{"formula": "TiMoS3", "sg": "P21/m", "xc": "r2SCAN", "density [g/cm³]": 4.69, "energy above competing phases [meV/atom]": 30, "cohesive energy [eV/atom]": 5.05, "states at Fermi level [per eV per atom]": 0.36}
{"formula": "SrPd2Pt3", "sg": "P6/mmm", "case": "(11-20) surface", "xc": "r2SCAN", "surface energy [J/m2]": 1.62}
{"formula": "chalcopyrite AgGaSe2", "xc": "r2SCAN", "volume [Å³/atom]": 24.9, "observed": "volume = 24.26 Å³/atom (diffraction)"}
{"formula": "HfZr5N5", "sg": "#12", "xc": "r2SCAN", "energy of formation [eV/atom]": -1.80}
{"formula": "CuPdO2", "sg": "#131", "xc": "r2SCAN", "density [g/cm³]": 7.22, "energy above competing phases [meV/atom]": 24, "cohesive energy [eV/atom]": 4.11}
{"formula": "Cs2PtAs2", "sg": "#63", "xc": "r2SCAN", "energy of formation [eV/atom]": -0.65}
{"formula": "WAl31Bi16P16", "sg": "#5", "xc": "r2SCAN+rVV10", "density [g/cm³]": 4.97, "energy above competing phases [meV/atom]": 147, "cohesive energy [eV/atom]": 3.70}
{"formula": "NdCo9Ga4", "sg": "I4/mcm", "case": "(110) surface", "xc": "r2SCAN", "work function [eV]": 3.81}
{"formula": "Sc6GaTe3S2", "sg": "#12", "xc": "r2SCAN+rVV10", "net moment [μB/atom]": 0.00}
{"formula": "Pt3Ge2(011) slab", "sg": "#62", "xc": "r2SCAN", "surface energy [J/m2]": 1.25}
{"formula": "Au5Sn2", "sg": "#12", "xc": "r2SCAN", "bulk modulus [GPa]": 97}
{"formula": "Au2TlSb2(310) slab", "sg": "#12", "xc": "r2SCAN+rVV10", "work function [eV]": 4.28}
{"formula": "Zr2Nb2Rh", "sg": "#139", "xc": "r2SCAN", "density [g/cm³]": 8.38, "energy above competing phases [meV/atom]": -10, "cohesive energy [eV/atom]": 6.28, "states at Fermi level [per eV per atom]": 0.97}
{"formula": "Cr4SiS8", "sg": "F-43m", "xc": "r2SCAN", "volume [Å³/atom]": 18.4}
{"formula": "A15 Mo3Si", "xc": "r2SCAN", "density [g/cm³]": 9.00, "energy above competing phases [meV/atom]": -64, "cohesive energy [eV/atom]": 5.71, "states at Fermi level [per eV per atom]": 0.44, "observed": "density = 8.94 g/cm³ (cubic)"}
{"formula": "Ti3NiC", "sg": "#63", "xc": "r2SCAN", "remark": "−0.83 eV and −1.13 eV on other faces", "adsorption energy of H by r2SCAN [eV]": -1.20}
{"formula": "Ca2CdN2(001) slab", "sg": "#139", "xc": "the study of adsorption in HSE06+D4 (starting from r2SCAN's structures)", "adsorption energy of O by HSE06+D4 [eV]": 0.909}
{"formula": "PuPt5", "sg": "P6/mmm", "xc": "r2SCAN", "energy of formation [eV/atom]": -0.68, "observed": "PuPt5 (phase not stated): formation enthalpy = -265 kJ/mol, or -0.457 eV/atom (298 K, Knudsen effusion mass spectrometry)"}
{"formula": "Rb2Hg3Se4", "sg": "#72", "xc": "G0W0 with spin-orbit coupling", "calculated band gap [eV]": 2.49}
{"formula": "Y2Si3O9", "sg": "#193", "xc": "r2SCAN", "electronic permittivity": 2.86, "lowest optical vibration at Γ [cm⁻¹]": 50, "highest vibration at Γ, with the longitudinal shift [cm⁻¹]": 1145}
{"formula": "Mg4PdGa", "sg": "#216", "xc": "r2SCAN", "shear modulus [GPa]": 27, "Young's modulus [GPa]": 70}
{"formula": "PbIn2S4(100) slab", "sg": "#62", "xc": "r2SCAN+rVV10", "surface energy [J/m2]": 0.57}
{"formula": "YNiAl3", "sg": "#62", "xc": "r2SCAN", "volume [Å³/atom]": 17.3}
{"formula": "TmNiB4", "sg": "#55", "xc": "r2SCAN", "energy of formation [eV/atom]": -0.62}